{"formula": "RhPt₄SnP", "sg": "P4/mmm", "case": "(112) face", "xc": "r2SCAN", "work function Φ [eV]": 5.10}
{"formula": "Bi₂O₂S", "sg": "Pnnm", "case": "(010) face", "xc": "band alignment in G0W0 (on r2SCAN's bands)", "G0W0 ionization potential [eV]": 6.24, "G0W0 electron affinity of the most stable surface [eV]": 4.62}
{"formula": "Rh₃Te₂", "sg": "Cmcm", "lab value": "volume 17.70 Å³/atom (diffraction)", "xc": "r2SCAN", "V/N [Å³ per atom]": 18.0}
{"formula": "1T-SnSe₂", "sg": "P3̄m1", "lab value": "density 6.01 g/cm³ (trigonal), cohesive energy 3.03 eV per atom (heats of formation)", "xc": "r2SCAN+rVV10", "ρ [g/cm3]": 5.82, "formation energy with respect to competing phases [meV per atom]": -67, "E_coh [eV/atom]": 3.40}
{"formula": "CsLaRh₄Ge₄", "sg": "P4/nmm", "xc": "r2SCAN", "ρ [g/cm3]": 7.34, "formation energy with respect to competing phases [meV per atom]": 20, "DOS at EF [per eV per atom]": 0.34}
{"formula": "LiCuIn₂Se₄", "sg": "I4̄", "lab value": "LiCuIn2Se4 (alloy, I-42d): band gap 1.5 eV", "xc": "HSE06", "calculated smallest direct gap [eV]": 1.57}
{"formula": "LaThPbSb", "sg": "Pmm2", "xc": "r2SCAN", "calculated band gap [eV]": 0.00}
{"formula": "KIrTe₂", "sg": "R3̄m", "xc": "r2SCAN+rVV10", "V/N [Å³ per atom]": 27.6}
{"formula": "CdAl₂Te₄", "sg": "P4̄2m", "xc": "HSE06+D3", "V/N [Å³ per atom]": 30.7}
{"formula": "MgPt", "sg": "Fm3̄m", "xc": "r2SCAN+rVV10", "net magnetization [μB/atom]": 0.00}
{"formula": "CeFe₂Ge₂", "sg": "I4/mmm", "xc": "r2SCAN", "V/N [Å³ per atom]": 17.6}
{"formula": "ThIrSi", "sg": "I41md", "xc": "r2SCAN", "ρ [g/cm3]": 11.94, "formation energy with respect to competing phases [meV per atom]": 9, "E_coh [eV/atom]": 6.99, "DOS at EF [per eV per atom]": 0.77}
{"formula": "Sc₂Hf₂HO", "sg": "P4̄m2", "case": "(001) face", "xc": "PBE", "surface energy γ [J/m²]": 1.29}
{"formula": "NaLiAu", "sg": "Pnma", "xc": "r2SCAN", "net magnetization [μB/atom]": 0.00}
{"formula": "KSi₂H", "sg": "P3m1", "xc": "r2SCAN+rVV10", "E_form [eV/atom]": -0.14}
{"formula": "BaRh4Al2P2", "sg": "I4/mmm", "case": "(001) surface", "xc": "r2SCAN", "work function Φ [eV]": 1.50}
{"formula": "PtBe", "sg": "P2₁3", "xc": "r2SCAN", "E_form [eV/atom]": -0.65}
{"formula": "La2Th5Si12", "sg": "P6/mmm", "xc": "r2SCAN+rVV10", "V/N [Å³ per atom]": 21.9}
{"formula": "CdBrCl", "sg": "P2/m", "xc": "r2SCAN+rVV10", "V/N [Å³ per atom]": 26.8}
{"formula": "Cu₂O grown in a hydrogen ambient (10^0 bar, 1100 °C, anion share 1) with Na at a doping level of 10^18 cm⁻³ and given a post-growth anneal at 400 °C", "xc": "HSE06 with PBEsol spin-orbit and vibrational shifts", "remark": "hydrogen from H2 or its compound with the anion, whichever gives it the lower chemical potential", "acceptor transition level relative to the VBM [eV]": 0.145}
{"formula": "Co₃B", "sg": "Pnma", "lab value": "ordered moment 1.116 μB (for Co, saturation magnetization), net moment 0.825 μB/atom (at a low temperature, on a bulk sample)", "xc": "r2SCAN", "maximum local magnetic moment [Bohr magnetons]": 1.52, "μ_0M_s [T]": 1.34, "absolute DOS spin polarization at EF [%]": 62}
{"formula": "BiICl2", "sg": "P-1", "xc": "vdW-DF3-opt2", "V/N [Å³ per atom]": 35.3}
{"formula": "hexagonal 4H-SiC with Al at a doping level of 10^17.7 cm⁻³ (growth conditions: 1500 °C, anion share 1)", "xc": "HSE06 defect energies in mass action", "remark": "an upper limit", "log10 of the compensating charge concentration in cm⁻³": 12}
{"formula": "EuThF6", "sg": "P-6m2", "xc": "r2SCAN", "E_form [eV/atom]": -4.28}